crystal & symmetry & system & theory & calculated band gap [eV] & measured \\
\hline
C3 Ge1 N8 Sn2 & Pm & - & DFT (LDA) & 1.11 & - \\
ordered WGe₀.₅Si₁.₅ & Amm2 & - & DFT (PBE) & 0.00 & - \\
Mo1 O3 S1 W1 & Amm2 & - & DFT (r2SCAN) & 0.00 & - \\
rock-salt KCl (110) surface & - & film 6.6 angstroms in thickness & DFT (LDA) & 4.43 & bulk KCl (Fm-3m): band gap = 8.7 eV \\